First-principles data

Crystal, Space group, Case, lab value, Method, Remark, Result
In3GaP4, Pmm2, "neutral P interstitial, 32-atom cell, from the pure elements", -, DFT-LDA, doubtful: it includes the strain energy of another functional's geometry, energy of formation 2.52 eV
chalcopyrite CuGaTe2, -, -, band gap 1.23 eV (chalcopyrite), HSEsol, -, computed width of the largest electronic gap close to EF 1.472 eV; computed energy of the lowest unoccupied state relative to the highest occupied state 1.472 eV
SrZn2P2, P-3m1, "(11-20) surface, 4.0 Å film", "SrZn2P2 (P-3m1): ionisation energy 5 eV (powder, photoelectron yield spectroscopy)", HSE, -, ionization potential 4.51 eV
Zn7S5Te2, Cm, "neutral Zn vacancy (site 3 of 7), 28-atom cell, from the pure elements", -, optB88-vdW, doubtful: it includes the strain energy of another functional's geometry, energy of formation 2.76 eV
B3Ir, #187, "(11-20) facet, 5.8 Å film", -, r²SCAN+D3(BJ)+SOC, -, surface energy per unit area 2.34 J m-2
Ag4Ge2S4SeTe, #8, -, -, r²SCAN, -, average electron effective mass 0.14 m₀
FePtPdNi, I-4m2, "(100) surface, 7.6 Å film", -, r²SCAN, doubtful: it includes the strain energy of another functional's geometry, surface energy per unit area 2.09 J m-2
BaMn2O14Si4Sr2, #5, "neutral silicon-site vacancy (site 1 of 2), 46-atom cell", -, r²SCAN, -, total spin magnetic moment of the cell 12 μ_B; maximum atom-resolved spin moment 2.721 μ_B
Mo6Cr7, R-3m, "(10-11) surface, 4.1 Å film", -, mBEEF, doubtful, work function φ 4.23 eV
CdF6MgRb2, #225, "(110) facet, 11.9 Å film", -, r²SCAN+D3(BJ)-ATM, -, conduction band minimum below the vacuum level 3.82 eV
Hf3Se5Te3Zr, #1, "titanium replacing hafnium (next to 4 Se and 2 Te), 1 in 6", -, r²SCAN+D3(BJ), -, lattice parameter a 3.802 angstrom; cell length b 6.617 angstrom; c-axis length 13.52 angstrom; average bond length at the dopant site (6 nearest neighbors) 2.669 angstrom; atomic volume change ΔΩ/Ω0 -1.648 %
LaFeAl11, P-1, "neutral La interstitial, 26-atom cell, from the pure elements", -, r²SCAN+SOC, doubtful: it includes the strain energy of another functional's geometry, energy of formation 4.68 eV
HfRh2Y2, #127, "neutral rhodium-site vacancy, 30-atom cell", -, mBEEF, -, "near-Fermi-level density of states (DOS, window half-width ≈ 0.4 eV) 0.783 states/eV per atom"
Pt2TiZn2, #12, "(110) facet, 9.8 Å film", -, r²SCAN, -, surface energy per unit area 2.05 J m-2
Ti2Rh, Cmcm, "(001) surface, 8.7 Å film", -, r²SCAN, -, surface energy per unit area 2.05 J m-2
KV3O8, P21/m, "Ba substituting for K, 1 in 4", -, GGA-PBEsol, -, substitution energy E_sub -2.85 eV
CsPb2F5, I4/mmm, "(100) surface, 7.1 Å film", -, HSE, doubtful: the cell's symmetry or starting geometry may have kept it from a lower structure, conduction band minimum below the vacuum level 1.82 eV
AlGaO3, P61, -, -, MACE-MPA-0 (machine-learned potential), -, mean atomic volume 13.3 Å3/atom
Au2K3NaSb2, #6, -, -, r²SCAN, -, lattice parameter a 6.203 angstrom; cell length b 6.377 angstrom; c-axis length 6.712 angstrom
AuCa6Sb2, #189, "(10-10) facet, 7.1 Å film", -, GGA-PBEsol, -, work function φ 2.91 eV
CaPd2Zn2, #127, -, -, HSE12s, -, "near-Fermi-level density of states (DOS, window half-width ≈ 0.4 eV) 0.295 states/eV per atom"
In2Ni4Sr, #140, -, -, HSE, -, "near-Fermi-level density of states (DOS, window half-width ≈ 0.4 eV) 0.537 states/eV per atom"
AgAu3Cu2, #123, -, -, HSE, -, computed bandgap 0.00 eV
BaSrCdPBi, Cmc21, "(010) surface, 17.0 Å film", -, DFT-LDA, doubtful: it includes the strain energy of another functional's geometry, surface energy per unit area 0.90 J m-2
Sc5RhGa4, P4/mmm, "(101) surface, 12.9 Å film", -, WC, -, work function φ 2.92 eV
S2SnSr, #8, "(010) facet, 5.9 Å film", -, TASK, -, conduction band minimum below the vacuum level 0.99 eV
Al3CoNi, #156, -, -, rMS-RPBEl, doubtful: it includes the strain energy of another functional's geometry, "energy of mixing ΔE_mix (reference states: Co2Al3 and Ni2Al3, both in space group P-3m1) -2.894 meV/atom"
H3O6P2Rb, #2, "selenium replacing phosphorus (site 2 of 2), 1 in 4", -, GW (G0W0@r²SCAN), -, computed width of the largest electronic gap close to EF 4.334 eV; computed energy of the lowest unoccupied state relative to the highest occupied state 4.334 eV
Al3Fe2Mn, -, "thin film exposing the (101) face, about 8 Å thick ({310} on the underlying cubic axes), with Cd for the outermost Al", -, HSE, -, magnetization M 1.24 μ_B/atom
Cd2Sr, -, "thin film exposing the (110) face, about 11 Å thick", -, GGA-PBEsol, -, lattice parameter a 8.352 angstrom; cell length b 9.409 angstrom; average nearest-neighbor distance 3.037 angstrom; z_max − z_min of the atomic positions 9.641 angstrom
Zn2TiO4, P4322, "P substituting for Zn (4-fold site), 1 in 8", -, PBEsol+DMFT, -, maximum long-time d-shell magnetic moment in the paramagnetic phase 0.393 μ_B; instantaneous d-shell moment (maximum over sites) 1.247 μ_B
Ag4Ga3MgSr2, #115, "neutral magnesium-on-silver antisite (site 1 of 3), 30-atom cell, from the pure elements", -, r²SCAN-L, doubtful: it includes the strain energy of another functional's geometry, energy of formation -0.05 eV